We ran DFT-r2SCAN on a neutral Sc$_{\mathrm{In}}$ center in In$_{2}$N$_{3}$Sc (space group Immm) (30-site supercell, all Δμ = 0 relative to the elemental phases) and found that its formation energy is -4.51 eV.

When the (110) face of MoRuV (space group P4/nmm) (thickness t = 8.5 Å) is calculated with DFT-r2SCAN, the surface energy is 2.71 J/m².

When the (11$\bar{2}$0) face of CaHgO$_{2}$ (space group P6$_{3}$/mmc) (thickness t = 8.9 Å) is calculated with DFT-PBEsol, the surface energy is 0.62 J/m².

When CuK$_{2}$P$_{2}$Rb$_{3}$ (space group R$\bar{3}$m) is calculated with r2SCAN+D4+SOC, the mean electron effective mass is 0.26 electron masses.

We ran DFT-r2SCAN on the (100) face of Ag$_{2}$AlAu$_{5}$ (space group Pbam) (thickness t = 14.0 Å) (remark: doubtful) and found that its density of states within about 0.2 eV of the Fermi level is 0.235 states/eV per atom.

We ran DFT-PBEsol on the (010) face of gadolinium niobate (GdNbO$_{4}$) (space group C2/c) (thickness t = 11.0 Å) and found that its electron affinity is 4.30 eV.

We ran DFT-r2SCAN on a neutral Ag$_{\mathrm{Se}}$ center (site 1 of 2) in Ag$_{3}$RbSe$_{2}$ (space group C2/m) (36 atoms per supercell) and found that its mean outward shift of the defect site's first shell of neighbours is 0.153 Å and its largest shift of a host atom is 0.671 Å.

We ran DFT-HSE06 on a Be$_{\mathrm{Sb}}$ center (site 2 of 3) in SbTe (space group P$\bar{3}$m1) (site fraction 1/18) and found that its computed widest gap near the Fermi level is 0.230 eV and its computed gap between filled and empty levels is 0.000 eV.

We ran DFT-r2SCAN on a sheet of Sb4STe5 and found that its computed widest gap near the Fermi level is 0.864 eV and its computed gap between filled and empty levels is 0.864 eV.

When the (001) face of FeNb$_{8}$ (space group Fmmm) (thickness t = 6.8 Å) is calculated with N12 (remark: doubtful: it includes the strain energy of another functional's geometry), the surface energy is 2.58 J/m².

We ran HISS on the (10-11) surface of PtAg2 (space group P-3m1) (6.9 Å film) (remark: doubtful: it includes the strain energy of another functional's geometry) and found that its surface energy is 1.35 J/m².

When GeRu$_{2}$Sn (space group P4/mmm) is calculated with DFT-r2SCAN, the density of states within about 0.2 eV of the Fermi level is 0.206 states/eV per atom and the mean Fermi velocity is 6.365 10⁵ m/s.

When Ca$_{2}$Pd$_{3}$Sb$_{2}$ (space group C2/m) is calculated with optB88-vdW (remark: doubtful: it includes the strain energy of another functional's geometry), the formation energy is -0.77 eV per atom.

When Ti substituting for Sc (site 1 of 2) in LaY3Sc4O12 (space group Pm) (1 in 8) is calculated with DFT-r2SCAN, the lattice constant a is 5.473 Å, the lattice constant b is 7.911 Å, the lattice constant c is 5.744 Å, the mean distance from the doped site to its 6 nearest neighbours is 2.061 Å and the change in volume per atom is -0.771 %.

When a neutral native O interstitial (O_i) in Dion–Jacobson layered perovskite CsBiNb2O7 (44-atom host supercell, chemical potentials taken from the elemental phases) is calculated with DFT-PBEsol, the formation energy is 0.46 eV.

We ran DFT (LDA) on KNbO3 (space group Amm2) and found that its computed widest gap near the Fermi level is 1.901 eV and its computed gap between filled and empty levels is 1.901 eV.

We ran DFT-PBEsol on an Au$_{\mathrm{Cu}}$ center (site 2 of 2) in Ag$_{5}$Cu$_{3}$ (space group Pmm2) (site fraction 1/12) and found that its density of states within about 0.4 eV of the Fermi level is 0.276 states/eV per atom.

Experimentally, In0.5Ga0.5N (alloy, wurtzite, P63mc) has a band gap of 1.75 eV (film, 295 K, optical absorption). When InGaN2 (space group Amm2) is calculated with DFT-HSE06, the computed widest gap near the Fermi level is 1.406 eV and the computed gap between filled and empty levels is 1.406 eV.

When a (010)-oriented film of Ba$_{3}$Bi$_{4}$In$_{2}$ (roughly 7 angstroms thick, using the ordered phase's crystallographic axes, outermost indium atoms replaced by aluminum) is calculated with DFT-r2SCAN, the ionization potential is 3.16 eV.

We ran DFT-HSE06 on Sr4BiTe3 (space group Pm-3m) and found that its density of states within about 0.4 eV of the Fermi level is 0.466 states/eV per atom.

We ran DFT-r2SCAN on the (110) surface of Li8Pb3 (space group C2/m) (12.1 Å film) and found that its surface energy is 0.73 J/m².

We ran DFT-PBEsol on Au6AgIn3 (space group P21/m) and found that its volume is 19.6 Å³ per atom.

When an As$_{\mathrm{Se}}$ center (next to 1 Hf and 2 Ti) in a sheet of Hf$_{2}$Se$_{10}$Ti$_{2}$V (doped with 10% arsenic) is calculated with DFT-PBEsol, the density of states within about 0.4 eV of the Fermi level is 0.423 states/eV per atom, the spin polarisation near the Fermi level is 17.14 %, the net spin moment of the cell is 0.728 μB and the largest spin moment on one atom is 0.686 μB.

When a Ga$_{\mathrm{As}}$ center (site 2 of 2) in As$_{3}$Sc$_{8}$Se$_{4}$ (space group C2/m) (site fraction 1/6) is calculated with DFT-r2SCAN, the density of states within about 0.4 eV of the Fermi level is 0.450 states/eV per atom.

When BaSrPd2P2 (space group P-3m1) is calculated with WC, the density of states within about 0.4 eV of the Fermi level is 0.582 states/eV per atom.

We ran PBEsol+DMFT on a (100)-oriented film of CuLi$_{5}$O$_{4}$ (roughly 10 angstroms thick, using the ordered phase's crystallographic axes, outermost lithium atoms replaced by sodium) and found that its computed band gap is 1.75 eV.

We ran DFT-PBEsol on a Zn$_{\mathrm{Ru}}$ center (site 2 of 2) in 9R-barium ruthenate (site fraction 1/6) and found that its density of states within about 0.4 eV of the Fermi level is 0.591 states/eV per atom.

When a neutral Ti$_{\mathrm{Al}}$ center in AlPtTcTi (space group F$\bar{4}$3m) (32-site supercell, all Δμ = 0 relative to the elemental phases) is calculated with DFT-PBEsol, the formation energy is 0.26 eV.

We ran DFT-HSE06 on a neutral Nb vacancy in Nb2Pd9Sb (space group P4/mmm) (24-atom cell) and found that its density of states within about 0.4 eV of the Fermi level is 0.315 states/eV per atom.

When the (010) face of In$_{2}$Mg$_{5}$Sr (space group Immm) (thickness t = 4.3 Å) is calculated with HSEsol (remark: doubtful: it includes the strain energy of another functional's geometry), the surface energy is 0.69 J/m².

When B$_{2}$F$_{8}$V (space group C2/m) is calculated with rVV10, the formation energy is -2.77 eV per atom.

When S$_{2}$Se$_{3}$Zn$_{5}$ (space group Cm) is calculated with DFT-PBEsol, the lattice constant a is 6.760 Å, the lattice constant b is 3.903 Å and the lattice constant c is 16.10 Å.